{"compound": "BeS2Zn", "space_group": "R3m, rhombohedral", "system": "biaxially strained by +3% in the (0001) plane", "method": "PBEsol", "low-frequency dielectric constant": 8.8}
{"compound": "In5AlAs6", "space_group": "P-4m2", "method": "WC", "remark": "doubtful: it includes the strain energy of another functional's geometry", "formation energy [eV atom⁻¹]": -0.25}
{"compound": "W", "space_group": "Im-3m", "method": "LAK", "near-Fermi-level density of states (DOS, window half-width ≈ 0.2 eV) [states/eV per atom]": 0.331, "average band velocity magnitude at EF [10⁵ m/s]": 8.590}
{"compound": "C-type lutetium pyrosilicate", "system": "with the lattice vectors of In2Si2O7", "method": "PBEsol", "calculated smallest valence-to-conduction band gap at the same k-point [eV]": 4.693, "experiment": "unstrained Lu2Si2O7 (C2/m): optical gap = 7.15 eV (10 K, exciton peak in synchrotron VUV luminescence excitation)"}
{"compound": "CdZnAsI", "space_group": "P3m1", "method": "PBEsol", "remark": "doubtful: the gap is so narrow that the bands may be crossed or inverted", "calculated smallest valence-to-conduction band gap at the same k-point [eV]": 0.125}
{"compound": "AsLi2NPb", "space_group": "P4/mmm, tetragonal", "system": "biaxially strained by +1% in the (001) plane", "method": "MACE-MPA-0 (machine-learned potential)", "cell volume per atom [A^3/atom]": 16.5}
{"compound": "zinc-blende gallium antimonide", "method": "GW (G0W0@PBE)", "calculated smallest valence-to-conduction band gap at the same k-point [eV]": 0.992, "experiment": "band gap = 0.75 eV (zincblende, 300 K)"}
{"compound": "Cd3Os4Si3", "space_group": "C2/m, monoclinic", "method": "PET-MAD-S 1.6 (machine-learned potential)", "cell volume per atom [A^3/atom]": 15.0}
{"compound": "HfMoO5", "space_group": "C2/m, monoclinic", "system": "uniaxial [100] strain of -2.4%, laterally clamped", "method": "HSE06@PBE", "calculated energy gap [eV]": 3.59}
{"compound": "Cs2FBr", "space_group": "R-3m", "method": "PBE", "cell volume per atom [A^3/atom]": 38.1}
{"compound": "LiNbS2", "space_group": "P3m1, trigonal", "method": "SevenNet-0 (machine-learned potential)", "S-wave velocity of the polycrystalline material [km/s]": 2.377, "Debye temperature derived from elastic moduli [K]": 314.1}
{"compound": "SSeW", "space_group": "P-6m2, hexagonal", "system": "1 GPa", "method": "HSE06@PBE", "calculated smallest valence-to-conduction band gap at the same k-point [eV]": 1.588, "experiment": "SSeW (alloy, P63/mmc): optical gap = 1.77 eV (1 layer, micro-photoluminescence peak)"}
{"compound": "Y3InC", "space_group": "Pm-3m", "method": "PBE", "cell volume per atom [A^3/atom]": 23.8}
{"compound": "ordered In0.625Ga0.375Te", "space_group": "C2, monoclinic", "method": "PET-OMAD-S (machine-learned potential)", "remark": "without LO-TO splitting", "highest-frequency Γ mode without LO–TO splitting [cm-1]": 200}
{"compound": "ordered W0.5Mo0.5O3", "space_group": "P4cc, tetragonal", "method": "PET-OMat-S (machine-learned potential)", "cell volume per atom [A^3/atom]": 14.1}
{"compound": "ordered Si0.5Ge0.5", "space_group": "Pmma, orthorhombic", "system": "-3% biaxial strain in (100), no Poisson relaxation", "method": "LDA", "strain energy per atom [meV per atom]": 26.77, "mean in-plane stress σ∥ (positive = tensile) [GPa]": -7.363}
{"compound": "ordered Cd0.25Mg0.75O", "space_group": "Cm, monoclinic", "method": "PET-OMat-S (machine-learned potential)", "K0 [GPa]": 106}
{"compound": "HfZrS4", "space_group": "P-3m1", "system": "at 4 GPa", "method": "PBE+D3(BJ)", "min. optical phonon freq. at Γ (imag. as negative) [cm-1]": 42.36}
{"compound": "LiRh", "space_group": "P-6m2, hexagonal", "system": "biaxially strained by -1% in the (0001) plane", "method": "PBEsol", "near-Fermi-level density of states (DOS, window half-width ≈ 0.2 eV) [states/eV per atom]": 0.728, "average band velocity magnitude at EF [10⁵ m/s]": 4.520, "strain energy per atom [meV per atom]": 3.696, "mean in-plane stress σ∥ (positive = tensile) [GPa]": -4.510}
{"compound": "C2CdSc4Sn", "space_group": "P-6m2, hexagonal", "method": "TPSS", "near-Fermi-level density of states (DOS, window half-width ≈ 0.2 eV) [states/eV per atom]": 0.650}
{"compound": "GeNi3Pd3Si2", "space_group": "P-6, hexagonal", "system": "biaxially strained by +1.5% in the (0001) plane", "method": "SCAN", "near-Fermi-level density of states (DOS, window half-width ≈ 0.2 eV) [states/eV per atom]": 0.249}
{"compound": "GeO6Ti2", "space_group": "C222, orthorhombic", "system": "+2.4% uniaxial strain parallel to [100]", "method": "PBEsol", "calculated energy gap [eV]": 3.73}
{"compound": "AuCo2Sn", "space_group": "P-6m2, hexagonal", "method": "PBEsol", "theoretical density [g/cm3]": 11.04, "mean distance to the closest neighbouring atom [Å]": 2.454, "a [Å]": 4.001, "unit-cell edge length c [Å]": 4.704, "average nearest-neighbor distance at the 8-coordinate Co site [Å]": 2.532}
{"compound": "ordered Sr0.5Ca0.5", "space_group": "Pmma, orthorhombic", "method": "PBEsol", "calculated energy gap [eV]": 0.00}
{"compound": "AsIn3PSb", "space_group": "Imm2, orthorhombic", "system": "biaxially strained by -0.75% in the (100) plane", "method": "PBE", "longest Sb–X distance (X = first-shell neighbor) [Å]": 2.813, "strain along the (100) plane normal [%]": 0.531}
{"compound": "ruthenium diselenide", "space_group": "Pa-3, cubic", "method": "PBEsol", "calculated smallest valence-to-conduction band gap at the same k-point [eV]": 0.551}
{"compound": "As4BaPd4Sr", "space_group": "C2/m, monoclinic", "method": "PBE", "near-Fermi-level density of states (DOS, window half-width ≈ 0.2 eV) [states/eV per atom]": 0.452}
{"compound": "rutile niobium dioxide", "method": "PBEsol", "theoretical density [g/cm3]": 5.941, "mean distance to the closest neighbouring atom [Å]": 2.010, "a [Å]": 4.919, "unit-cell edge length c [Å]": 2.886, "average nearest-neighbor distance at the 6-coordinate Nb site [Å]": 2.042, "experiment": "density = 5.9 g/cm³ (rutile type), a = 4.84, c = 2.99 Å (rutile type, powder)"}
{"compound": "Al2BiO6Ti", "space_group": "R32, rhombohedral", "method": "PBE", "remark": "doubtful: it includes the strain energy of another functional's geometry", "formation energy [eV atom⁻¹]": -2.34}
{"compound": "MgGeO3", "space_group": "R-3", "system": "on the lattice of MgTiO3", "method": "PBE", "Hill shear modulus [GPa]": 80.98, "E_VRH [GPa]": 202.4, "second-order elastic constant C11 [GPa]": 291.4, "second-order elastic constant C12 [GPa]": 103.1, "second-order elastic constant C13 [GPa]": 49.87}
{"compound": "Hf5ZrN6", "space_group": "P-3m1", "method": "PET-OMat-S (machine-learned potential)", "formation energy [eV atom⁻¹]": -1.81}
{"compound": "AlBGaN3", "space_group": "P3m1, trigonal", "system": "6 GPa", "method": "PET-MAD-S 1.6 (machine-learned potential)", "cell volume per atom [A^3/atom]": 9.0}